DFT results

Ta$_{7}$In intermetallic in Cmmm was studied in PET-OMat-S (machine-learned potential) (remark: without LO-TO splitting), where its maximum zone-center phonon frequency (no LO-TO splitting) equals 177 cm-1.
Within SevenNet-0 (machine-learned potential), Na$_{3}$CrO$_{4}$ (sodium chromium oxide) in I$\bar{4}$2m (remark: without LO-TO splitting) is found to have a maximum zone-center phonon frequency (no LO-TO splitting) of 731 cm-1.
Ti$_{4}$RuPt intermetallic in P4/mmm was studied in MACE-MPA-0 (machine-learned potential) (remark: without LO-TO splitting), where its maximum zone-center phonon frequency (no LO-TO splitting) equals 322 cm-1.
RuNi$_{2}$Cu$_{3}$ intermetallic in Pm was studied in MACE-MPA-0 (machine-learned potential) (remark: without LO-TO splitting), where its maximum zone-center phonon frequency (no LO-TO splitting) equals 234 cm-1.
Cd3Y3AgCuZn in P-6 was studied in PET-OMat-S (machine-learned potential) (remark: without LO-TO splitting), where its maximum zone-center phonon frequency (no LO-TO splitting) equals 166 cm-1.
Within MACE-MPA-0 (machine-learned potential), TaCrNb$_{2}$C$_{4}$ (tantalum chromium niobium carbide) in C2/m (remark: without LO-TO splitting) is found to have a maximum zone-center phonon frequency (no LO-TO splitting) of 686 cm-1.
Within MACE-MPA-0 (machine-learned potential), ZrRuFeGe (zirconium ruthenium iron germanide) in F$\bar{4}$3m (remark: without LO-TO splitting) is found to have a maximum zone-center phonon frequency (no LO-TO splitting) of 210 cm-1.
ordered Hg$_{0.5}$Mg$_{0.5}$S in R3m was studied in DFT-r2SCAN (remark: without LO-TO splitting), where its maximum zone-center phonon frequency (no LO-TO splitting) equals 333 cm-1.
Within DFT-r2SCAN, Rb$_{2}$LiScH$_{6}$ (rubidium lithium scandium hydride) in Fm$\bar{3}$m (remark: without LO-TO splitting) is found to have a maximum zone-center phonon frequency (no LO-TO splitting) of 1345 cm-1.
Within DFT-PBEsol, Cu$_{8}$InSn$_{2}$ intermetallic in C2/m (remark: without LO-TO splitting) is found to have a maximum zone-center phonon frequency (no LO-TO splitting) of 200 cm-1.
TiCo7 in Fm-3m was studied in DFT-PBEsol (remark: without LO-TO splitting), where its maximum zone-center phonon frequency (no LO-TO splitting) equals 298 cm-1.
Within PET-OMat-S (machine-learned potential), Lu$_{3}$HfZn$_{2}$Al$_{6}$ intermetallic in R3m (remark: without LO-TO splitting) is found to have a maximum zone-center phonon frequency (no LO-TO splitting) of 412 cm-1.
CoRu$_{2}$Cu intermetallic in P4/mmm was studied in DFT-PBEsol (remark: without LO-TO splitting), where its maximum zone-center phonon frequency (no LO-TO splitting) equals 250 cm-1.
Sc$_{7}$V$_{2}$Te$_{2}$ (scandium vanadium telluride) in Imm2 was studied in PET-OMat-S (machine-learned potential) (remark: without LO-TO splitting), where its maximum zone-center phonon frequency (no LO-TO splitting) equals 250 cm-1.
ScInB$_{2}$O$_{6}$ in R$\bar{3}$ was studied in PET-OMat-S (machine-learned potential) (remark: without LO-TO splitting), where its maximum zone-center phonon frequency (no LO-TO splitting) equals 1193 cm-1.
Experiment gives InGaP2 (alloy, F-43m) a highest zone-centre phonon of 372 cm⁻¹ (infrared transmission). Within DFT (LDA), InGaP2 in P3m1 (remark: without LO-TO splitting) is found to have a maximum zone-center phonon frequency (no LO-TO splitting) of 362 cm-1.
RuPd4NiSi3 in Amm2 was studied in MACE-MPA-0 (machine-learned potential) (remark: without LO-TO splitting), where its maximum zone-center phonon frequency (no LO-TO splitting) equals 376 cm-1.
GaVO$_{4}$ (gallium vanadium oxide) in Pnc2 was studied in DFT-PBEsol (remark: without LO-TO splitting), where its maximum zone-center phonon frequency (no LO-TO splitting) equals 863 cm-1.
CaLu$_{2}$TiP$_{4}$ (calcium lutetium titanium phosphide) in P2/m was studied in MACE-MPA-0 (machine-learned potential) (remark: without LO-TO splitting), where its maximum zone-center phonon frequency (no LO-TO splitting) equals 335 cm-1.
CrRh$_{4}$ intermetallic in I4/m was studied in MACE-MPA-0 (machine-learned potential) (remark: without LO-TO splitting), where its maximum zone-center phonon frequency (no LO-TO splitting) equals 202 cm-1.
HfCuSiP in P4/nmm was studied in MACE-MPA-0 (machine-learned potential) (remark: without LO-TO splitting), where its maximum zone-center phonon frequency (no LO-TO splitting) equals 295 cm-1.
BaInSiF in P4/nmm was studied in PET-MAD-S 1.6 (machine-learned potential) (remark: without LO-TO splitting), where its maximum zone-center phonon frequency (no LO-TO splitting) equals 285 cm-1.
Sc$_{3}$PtCu$_{2}$ intermetallic in P4/mmm was studied in DFT-PBEsol (remark: without LO-TO splitting), where its maximum zone-center phonon frequency (no LO-TO splitting) equals 267 cm-1.
Within DFT-r2SCAN, ZrIrCo4 in F-43m (remark: without LO-TO splitting) is found to have a maximum zone-center phonon frequency (no LO-TO splitting) of 291 cm-1.